DFT results

| Formula | Symmetry | Case | Method | Remark | Highest-frequency Γ mode without LO–TO splitting [1/cm] | measured |
|---|---|---|---|---|---|---|
| BaIr₂B₂ | Fddd | - | MACE-MPA-0 (machine-learned potential) | without LO-TO splitting | 645 | - |
| PtBiTe | Pmn2₁ | - | DFT-HSE06 | without LO-TO splitting | 165 | - |
| ordered Ti₀.₅Hf₀.₅O₂ | I4₁/a | keeping the TiGeO₄ lattice | SevenNet-0 (machine-learned potential) | without LO-TO splitting | 798 | - |
| CrB-type YSi | Cmcm | - | DFT (LDA) | without LO-TO splitting | 356 | - |
| Cd4Zn3S5Te2 | R3m | +1% biaxial strain in the (0001) plane, other dimensions held | Stillinger-Weber (force field) | without LO-TO splitting | 420 | - |
| La₃In₂ | Immm | - | SG4 | without LO-TO splitting | 157 | - |
| VMoF₆ | R3̄ | [112̄0] axis strained by +2.25%, remaining dimensions unchanged | DFT-HSE06 | without LO-TO splitting | 628 | - |
| VIr | Pm3̄m | - | DFT-r2SCAN | without LO-TO splitting | 194 | - |
| AgAuCdGeTe₄ | I4̄ | - | DFT-r2SCAN | without LO-TO splitting | 206 | - |
| Ca₂Au | Cmce | - | DFT-r2SCAN | without LO-TO splitting | 175 | - |
| Nb2TiSiC4 | P3m1 | +3% shear strain between [1-100] and [0001] | DFT-r2SCAN | without LO-TO splitting | 734 | - |
| CdPb2S3 | Immm | -1.6% biaxial strain in the (001) plane | DFT-PBEsol | without LO-TO splitting | 236 | - |
| MgNi₂Si₂ | I4/mmm | - | PET-OMat-S (machine-learned potential) | without LO-TO splitting | 482 | - |
| RbNa2Sc3S6 | Cm | - | DFT-r2SCAN | without LO-TO splitting | 348 | - |
| NiWO₄ | P2/c | ε_biax = +2% in the (001) plane, all other strains zero | SevenNet-0 (machine-learned potential) | not the ground state; without LO-TO splitting | 806 | unstrained NiWO4 (monoclinic wolframite, P2/c): highest zone-centre phonon 892 cm⁻¹ (single crystal, 300 K, polarized Raman scattering) |
| W₂Al | P3̄m1 | - | HISS+SOC | without LO-TO splitting | 322 | - |
| ordered LiTa₀.₅Nb₀.₅O₃ | Amm2 | - | DFT-PBEsol | without LO-TO splitting | 874 | - |
| NbIrZn | P6̄m2 | - | DFT-HSE06 | without LO-TO splitting | 258 | - |
| BaBe₂P₂ | I4/mmm | - | DFT-r2SCAN | without LO-TO splitting | 575 | - |
| Y₂CBr₂ | R3̄m | - | DFT (LDA) | without LO-TO splitting | 515 | - |
| ordered In₀.₅Ga₀.₅Sb | R3m | - | DFT-PBEsol | without LO-TO splitting | 210 | - |
| Na₂HgSiS₄ | I4̄2m | uniaxially strained by -3% along [110] | DFT-r2SCAN | without LO-TO splitting | 539 | - |
| BiScF₆ | R3̄ | - | PET-MAD-S 1.6 (machine-learned potential) | without LO-TO splitting | 588 | - |
| SiC | P3m1 | ε_biax = +1.5% in the (112̄0) plane | DFT-PBEsol | without LO-TO splitting | 891 | unstrained SiC (3-layer polytype, F-43m): highest zone-centre phonon 795 cm⁻¹ (Raman) |